When orthorhombic BaTiO2(O2) (No. 33) is calculated with r2SCAN meta-GGA, the ΔHf is -2.72 eV atom⁻¹. We ran G0W0 with spin-orbit coupling on cubic Sr3PbSe3S (No. 221) and found that its calculated bandgap is 1.08 eV. When orthorhombic Y5Ge4Te (No. 59) is calculated with r2SCAN meta-GGA, the theoretical density is 5.95 g cm⁻³, the energy above the lowest-energy combination of other phases is 61 meV/atom, the atomisation energy per atom is 4.93 eV atom⁻¹ and the total DOS at the Fermi energy is 0.47 per eV per atom. When pyrite-type CdS2 (Pa-3) is calculated with DFT-LDA, the rigidity modulus is 27 GPa and the elastic modulus is 73 GPa. We ran r2SCAN meta-GGA on monoclinic copper oxide (Cu3O4) (No. 12) (remark: the magnetic order is undecided) and found that its largest atomic magnetic moment is 0.25 Bohr magnetons, its magnetic polarization J is 0.16 T, its absolute DOS spin polarization at EF is 55 % and its energy advantage of parallel spin alignment over the best alternative arrangement is 0.0 meV per magnetic atom. When monoclinic elemental tantalum (Ta) (No. 10) is calculated with r2SCAN meta-GGA, the ΔHf is 0.04 eV atom⁻¹. When tetragonal ordered HgSn0.5Si0.5P2 (No. 82) is calculated with HSE06 with spin-orbit coupling, the calculated bandgap is 1.16 eV. When the (101) surface plane of tetragonal LiCu3 intermetallic (No. 139) is calculated with r2SCAN meta-GGA, the E_surf is 1.33 J m⁻². When the (10-10) surface plane of rhombohedral indium niobium oxide (InNbO3) (No. 160) is calculated with r2SCAN meta-GGA, the E_surf is 0.34 J m⁻². When orthorhombic titanium tantalum molybdenum phosphide (TiTa6MoP8) (No. 35) is calculated with DFT (PBEsol), the total magnetic moment per atom is 0.00 μ_B/atom. When the (10-1) surface plane of monoclinic iron dinitrate (Fe(NO3)2) (No. 15) is calculated with r2SCAN+U+rVV10, the E_surf is 0.30 J m⁻². We ran r2SCAN+rVV10 on orthorhombic Sc4Ge5Cl (No. 63) and found that its volume per atom is 18.7 Å³/atom. When rhombohedral thallium lanthanum telluride (TlLaTe2) (No. 166) is calculated with HSE06 hybrid DFT, the calculated Eg (direct) is 2.19 eV and the calculated band gap with SOC is 1.24 eV. We ran r2SCAN+rVV10 on orthorhombic indium(II) selenide (InSe) (No. 58) and found that its K0 is 32 GPa. In experiments on InSe (3-layer polytype, R3m), the bulk modulus is 24 GPa (single crystal, single-crystal X-ray diffraction under pressure). We ran a learned potential (on structures that it relaxed and DFT didn't) on orthorhombic iron(III) arsenate (FeAsO4) (No. 63) (ion: H, by: interstitial, directions: 1) and found that its hydrogen interstitial migration energy along the most favorable pathway (machine-learning potential) is 0.14 eV. When rhombohedral Bi2GeTe4 (No. 166) is calculated with r2SCAN+rVV10, the volume per atom is 32.5 Å³/atom. In the lab, it shows a volume of 29.61 Å³/atom (diffraction).